DFT results

With HSE06, we obtain for ZrRb₂Cl₂Br₄ (C2/m, No. 12) (lattice fixed to that of Rb₂TiCl₂Br₄) a calculated smallest direct gap of 3.989 eV.
Calculations on LiNbO3-type SnZnO₃ (+3% uniaxial strain parallel to [1-100]) with DD-r²SCANH yield a calculated smallest direct gap of 3.955 eV. Experimentally, unstrained SnZnO3 (R3c) has a band gap of 3.4 eV.
Calculations on Ba₄SSe₃ (R-3m, No. 166) with PET-MAD-S 1.6 (machine-learned potential) yield a bulk modulus of 41 GPa.
With SCAN+rVV10, we obtain for Cd₂Al₄Ca₃ (P-62m, No. 189) a volume of 23.0 Å³/atom.
Calculations on Hf2TiSnSe8 (C2/m) with optPBE-vdW yield an energy of formation of -1.03 eV/atom.
Calculations on AlGa₂TlAs₄ (I-42m, No. 121) with GFN1-xTB (tight binding) yield a shear modulus (Hill average) of 22.89 GPa, a Young's modulus (Hill average) of 59.49 GPa, an elastic constant C11 of 69.68 GPa, an elastic constant C12 of 39.77 GPa, an elastic constant C13 of 38.31 GPa and an elastic constant C33 of 72.02 GPa.
With LDA, we obtain for delafossite CuLaO₂ (+1% uniaxial strain parallel to [11-20]) a volume of 17.3 Å³/atom. When unstrained CuLaO2 (R-3m) is measured, the volume is 18.10 Å³/atom (diffraction).
With PET-MAD-S 1.6 (machine-learned potential), we obtain for In2BNP2 (Cm) a lowest optical phonon at the zone centre (negative if imaginary) of 86.13 cm⁻¹.
With HISS, we obtain for InHf₄LiC₂ (P-6m2, No. 187) a calculated band gap of 0.00 eV.
Calculations on In₅Sr (F-43m, No. 216) with PET-OMAD-S (machine-learned potential) yield a shear modulus (Hill average) of 8.81 GPa, a Young's modulus (Hill average) of 24.59 GPa, an elastic constant C11 of 55.77 GPa, an elastic constant C12 of 30.58 GPa, an elastic constant C44 of 6.92 GPa and a Poisson's ratio (Hill average) of 0.395.
Calculations on SnAg₂GeBr₆ (R3, No. 146) (-4.5% uniaxial strain parallel to [0001]) with HSE06+BSE yield a binding energy of the lowest direct exciton of 0.609 eV and a refractive index at 589 nm with excitons of 2.471.
With HSEsol, we obtain for Ca₃BAsO₃ (P6₃/mmc, No. 194) a calculated band gap of 2.94 eV.
With BEEF-vdW, we obtain for Ga₂PSb (R3m, No. 160) (-2.4% uniaxial strain parallel to [0001]) a calculated band gap of 0.00 eV.
With PBEsol, we obtain for SnInNaO₄ (I-4, No. 82) a volume of 18.1 Å³/atom.
Calculations on BiLaNa₂S₄ (P2/m, No. 10) with r2SCAN yield a density of 4.383 g/cm³, a mean distance to the nearest neighbour of 2.877 Å, a lattice constant a of 7.093 Å, a lattice constant b of 4.139 Å, a lattice constant c of 7.154 Å and a β of the conventional cell of 109.7 °.
With HSE06, we obtain for In₂AgNiCu (Cm, No. 8) a calculated band gap of 0.00 eV.